LDA run on rhombohedral CaCu2In [R-3m] finished: ΔH_f = -0.20 eV atom⁻¹
r²SCAN run on hexagonal CaCu6GdLa [P-6m2] finished: atomic volume = 19.5 Å3/atom
rVV10 run on orthorhombic C8H10 [Pbca], -3% biaxial strain in the (100) plane (remark: doubtful: two programs disagree under rVV10) finished: atomic volume = 8.9 Å3/atom [observed: unstrained C8H10 (Pbca): volume = 9.77 Å³/atom (150 K, diffraction)]
GGA-PBEsol run on trigonal Hf3N6RuZr2 [P3m1] finished: atomic volume = 11.5 Å3/atom
LAK run on tetragonal KNb2O6Sc [I-42m] finished: atomic volume = 12.5 Å3/atom
PBEsol+D3 run on Au2Al2SeS3 [C2], on the lattice of Ag2Al2SeS3 finished: electron effective mass = 0.28 m₀
SevenNet-l3i5 (machine-learned potential) run on Bi3RuSc2O9 [P-3m1] finished: lowest zone-center optical phonon frequency (negative if imaginary) = -208.4 cm⁻¹
r²SCAN run on tetragonal MoNi8V [P4/m], +0.8% uniaxial strain along [100] finished: atomic volume = 11.1 Å3/atom
PBEsol+D3(BJ) run on Bi2InO4F [C2/m], +1.6% biaxial strain in the (001) plane finished: E_strain = 4.404 meV per atom, direction-averaged in-plane stress σ_ip (positive for tension) = 3.143 GPa
GGA-PBEsol run on tetragonal Al3B2N4P [I-4m2] finished: ΔH_f = -0.99 eV atom⁻¹
PET-OMat-S (machine-learned potential) run on Hg2GaAlCl4 [Cm] finished: shear modulus (VRH average) = 1.93 GPa, E_Hill = 4.96 GPa, ν_VRH = 0.282, isotropic aggregate V_P = 1.286 km/s, transverse sound velocity v_t of the polycrystalline aggregate = 0.708 km/s, θ_D from the mean sound velocity = 72.24 K
vdW-DF2 run on V3Mo2Cr4 [P-3m1] finished: mean density of states in a window of roughly ±0.2 eV centred on E_F = 0.603 states/eV per atom
r²SCAN+rVV10 run on tetragonal Al3NiRu [I4mm] finished: atomic volume = 13.0 Å3/atom
GGA-PBEsol run on cubic LiMnNi2 [Fm-3m] finished: lowest zone-center optical phonon frequency (negative if imaginary) = 202.3 cm⁻¹
SCAN run on MgZr3C [Pm-3m] finished: ΔH_f = -0.43 eV atom⁻¹
HSE run on monoclinic Ge5PbSe8 [C2/m] finished: calculated band gap = 0.00 eV
AM05 run on hexagonal Fe3Sn [P63/mmc], -0.5% uniaxial strain along [1-100] finished: magnetic moment = 1.65 μB/atom [observed: unstrained Fe3Sn (P63/mmc): saturation moment per atom = 1.7 μB (single crystal, 2 K, SQUID magnetometry)]
GW (G0W0 from r²SCAN) run on Ba2PbMnO6 [P-3m1], spins up-up-down finished: calculated band gap = 2.97 eV
optB88-vdW+SOC run on tetragonal GaMn2NPd [P4/mmm], on the lattice of FePdMn2N finished: mean density of states in a window of roughly ±0.2 eV centred on E_F = 0.725 states/eV per atom, highest spin moment of any atom = 2.775 μB, magnitude of the largest atomic orbital magnetic moment = 0.018 μB
r²SCAN run on orthorhombic O3PbSi [Amm2] finished: hole eff. mass (directional harmonic avg.) = 0.393 m₀
SevenNet-0 (machine-learned potential) run on YSc6InN8 [C2/m], +3% biaxial strain in the (001) plane finished: E_strain = 22.89 meV per atom, direction-averaged in-plane stress σ_ip (positive for tension) = 9.784 GPa
r²SCAN+rVV10 run on AgPbOBr [P4/nmm] finished: atomic volume = 26.4 Å3/atom
PET-OMat-S (machine-learned potential) run on awaruite (FeNi3) finished: ΔH_f = -0.09 eV atom⁻¹
r²SCAN run on monoclinic BaGaO8P2 [C2/m] finished: reflectance (589 nm) = 2.795 %, n at 589 nm = 1.353, extinction coefficient at 589 nm = 0.176, n at 193 nm = 1.809, extinction coefficient at 193 nm = 0.002